Computed values

CoPtNi2Si4 (space group P21/m, #11), +1.6% (001) biaxial strain by SevenNet-0 (machine-learned potential) -> V/N 13.0 A^3/atom
thiospinel zinc thiochromite by PBEsol -> V/N 17.2 A^3/atom [experiment: volume 17.78 Å³/atom (diffraction)]
Nb2Si3C5 (space group R3m), at 6 GPa by LDA -> V/N 11.3 A^3/atom
SnHfSe4 (space group Cmmm, #65) by PET-OMAD-S (machine-learned potential) -> V/N 26.2 A^3/atom
Ti5Nb2C3N4 (space group R3m) by SevenNet-0 (machine-learned potential) -> V/N 10.2 A^3/atom
Pd2Ni2GeSi3 (space group Pm, #6), +3% (001) biaxial strain by PBEsol -> V/N 14.0 A^3/atom
Be8FeSi4 (space group C2/m, #12) by PBE -> V/N 10.2 A^3/atom
PbSi5Ge6 (space group Cm, #8) by r2SCAN -> V/N 22.7 A^3/atom
TiCoNi2Al2 (space group Amm2, #38) by PBE -> V/N 12.7 A^3/atom
titanium orthosilicate (space group I41md, #109) by PET-OMat-S (machine-learned potential) -> V/N 9.3 A^3/atom
NbMn2Al (space group Fm-3m, #225) by PBE -> V/N 13.5 A^3/atom
PtCo3GeSi3 (space group R3, #146), under 7.5 GPa by PBEsol -> V/N 11.4 A^3/atom
Al2Ir (space group P4/mmm, #123) by PBE -> V/N 17.3 A^3/atom
TaMo2CN2 (space group Amm2, #38) by MACE-MPA-0 (machine-learned potential) -> V/N 10.3 A^3/atom
Fe2SeTe (space group P-6m2, #187) by PBEsol (remark: doubtful) -> V/N 16.1 A^3/atom
TiV2NbSi4 (space group Pmm2, #25) by WC -> V/N 14.1 A^3/atom
PbGe2Te3 (space group P-3m1, #164), +0.5% (0001) biaxial strain by PBE -> V/N 29.8 A^3/atom
Li3Ni11As7 (space group Pm, #6) by PBE -> V/N 13.4 A^3/atom
Fe2RuPd2Ni3 (space group Pmm2, #25) by PBE -> V/N 12.8 A^3/atom
TaWTe8 (space group P422, #89), under uniaxial strain of -1.5% in the [001] direction by PBE -> V/N 29.8 A^3/atom
Rb5LiS6 (space group Amm2, #38) by PBE -> V/N 34.9 A^3/atom
LaBiAl2O6 (space group I-42m, #121) by r2SCAN -> V/N 10.8 A^3/atom
Al2InN3 (space group I4/mmm) by LDA -> V/N 9.8 A^3/atom
vacancy-ordered double perovskite Cs2PdI6 by MACE-MPA-0 (machine-learned potential) -> V/N 44.6 A^3/atom
Al6PAs3Sb2 (space group P3m1, #156), under 6 GPa by PBE -> V/N 23.2 A^3/atom
GeSb2S4 (space group R3m, #160) by r2SCAN+rVV10 -> V/N 23.3 A^3/atom
In4SSeTe4 (space group C2/m, #12) by PBE+D3(BJ) -> V/N 27.8 A^3/atom
ZnTe (space group F-43m) by PET-OMat-S (machine-learned potential) -> V/N 29.5 A^3/atom [experiment: volume 28.22 Å³/atom (diffraction)]
silica (space group Cmce, #64), under uniaxial strain of +0.5% in the [010] direction by BKS (force field) -> V/N 17.5 A^3/atom [experiment: unstrained SiO2 (P3221): volume 12.54 Å³/atom (diffraction)]
Ga2AlAs3 (space group Imm2) by SevenNet-l3i5 (machine-learned potential) -> V/N 23.8 A^3/atom
zinc-blende copper(I) bromide, under uniaxial strain of +1% in the [111] direction by PET-OMAD-S (machine-learned potential) -> V/N 21.9 A^3/atom [experiment: unstrained CuBr (F-43m): volume 23.03 Å³/atom (diffraction)]
lanthanum yttrium oxide (space group P3m1, #156) by WC -> V/N 14.7 A^3/atom